Calculated properties

[MACE-MPA-0 (machine-learned potential)] manganese orthotellurate (R-3, rhombohedral), +2% biaxial strain in the (0001) plane (remark: not the ground state): atomic volume = 13.0 A^3/atom [measured: unstrained Mn3TeO6 (R-3): volume = 12.11 Å³/atom (293 K, diffraction)]
[DFT-LDA] ZrSnSe4 (P2/m), -3% biaxial strain in the (100) plane: atomic volume = 23.6 A^3/atom